Computed values

perovskite KTO
functional: DFT-PBEsol
volume per atom: 12.7 Å³ per atom
observed: volume = 12.69 Å³/atom (298 K, diffraction)

AuMnF3 in P21/c, monoclinic
functional: r2SCAN+U
volume per atom: 13.5 Å³ per atom

Fe2NbLiP2 in Pmma, orthorhombic
functional: DFT-PBEsol
bulk modulus B: 169 GPa

Fe4TbSi2 in Pnnm, orthorhombic
functional: DFT-r2SCAN
E_f: -0.39 eV atom⁻¹

Cu3Pd2Ni3 in P4mm, tetragonal
functional: DFT-r2SCAN
shear modulus: 69 GPa
E-modulus: 185 GPa

Cu2Li2O3 in P2/m, monoclinic
functional: DFT-r2SCAN
theoretical density: 4.62 g/cc
energy above the convex hull of competing phases: 43 meV per atom
cohesive energy E_c: 4.07 eV atom⁻¹

filled skutterudite Fe4KSb12
functional: DFT-r2SCAN
theoretical density: 7.23 g/cc
energy above the convex hull of competing phases: 38 meV per atom
cohesive energy E_c: 2.98 eV atom⁻¹
electronic DOS g(E_F): 0.36 per eV per atom

Mn3Ni2Be20Al5 in C2
functional: DFT-PBEsol
max. atomic moment: 1.29 μ_B
μ_0M_s: 0.17 T
spin polarization ratio at the Fermi energy (absolute value): 92 %
energy change from FM to the most stable non-FM ordering: 38 meV per magnetic atom

AlFe2Sb in P-3m1, trigonal
functional: r2SCAN+rVV10
energy above the convex hull of competing phases: 31 meV per atom
electronic DOS g(E_F): 0.36 per eV per atom

strontium carbide in Pa-3, cubic
functional: r2SCAN+rVV10
E_f: -0.10 eV atom⁻¹
observed: SrC2 (tetragonal, I4/mmm): formation enthalpy = -84.5 kJ/mol (298 K)

WIn2SrTe6 in P-1, triclinic
functional: DFT-r2SCAN
theoretical density: 5.78 g/cc
energy above the convex hull of competing phases: 144 meV per atom
cohesive energy E_c: 3.35 eV atom⁻¹
electronic DOS g(E_F): 0.10 per eV per atom

Cs2AuSn in I-42m, (210) surface
functional: DFT-r2SCAN
surface energy: 0.10 J/m^2

TiMnSi in Pnma, (013) surface
functional: DFT-r2SCAN
work function: 4.26 eV

Zn4SiN4 in I-4, tetragonal
functional: DFT-r2SCAN
volume per atom: 13.1 Å³ per atom

ZrMn2FeIr4Ga2 in P4/mmm
functional: DFT-r2SCAN
remark: the magnetic order is undecided
max. atomic moment: 3.64 μ_B
μ_0M_s: 0.19 T
spin polarization ratio at the Fermi energy (absolute value): 11 %
energy change from FM to the most stable non-FM ordering: -41 meV per magnetic atom

InRhRuSb4 in P21/c, monoclinic
functional: r2SCAN+rVV10
E_f: -0.28 eV atom⁻¹

Cu2TaZr2C3 in I4/mmm, tetragonal
functional: DFT-r2SCAN
theoretical density: 8.78 g/cc
cohesive energy E_c: 6.83 eV atom⁻¹
electronic DOS g(E_F): 0.289 per eV per atom

GaCu2Ge in R-3m, rhombohedral
functional: DFT-r2SCAN
calculated energy band gap: 0.00 eV

Zr2Ge3 in Imma, orthorhombic
functional: DFT-r2SCAN
net magnetic moment μ: 0.00 μ_B/atom

BaBeSiO4 in P63
functional: r2SCAN+rVV10
theoretical density: 4.40 g/cc
energy above the convex hull of competing phases: -8 meV per atom
cohesive energy E_c: 6.43 eV atom⁻¹

SnSrCs2I6 in P21/c, monoclinic
functional: r2SCAN+rVV10
theoretical density: 4.54 g/cc
energy above the convex hull of competing phases: 11 meV per atom
cohesive energy E_c: 3.05 eV atom⁻¹

Fe5Mn2(-221) slab in P-1, triclinic
functional: DFT-r2SCAN
work function: 4.58 eV

RuCoCrSi in F-43m, cubic
functional: DFT-r2SCAN
volume per atom: 11.9 Å³ per atom

ZnPd4Ni3 in P4/mmm, tetragonal
functional: DFT-PBEsol
volume per atom: 12.9 Å³ per atom